Simulation summary

formula & space group & theory & volume [A^3/atom] & observed \\
\hline
beryllium aluminate & No. 227 & r2SCAN & 8.1 & BeAl2O4 (Pnma): volume = 8.14 Å³/atom (diffraction) \\
Cd$_3$PbSi$_2$O$_9$ & No. 14 & r2SCAN & 12.9 & - \\
OsTa$_6$ & No. 139 & r2SCAN & 17.4 & - \\
TiSi$_2$O$_6$ & No. 192 & HSE06 & 15.9 & - \\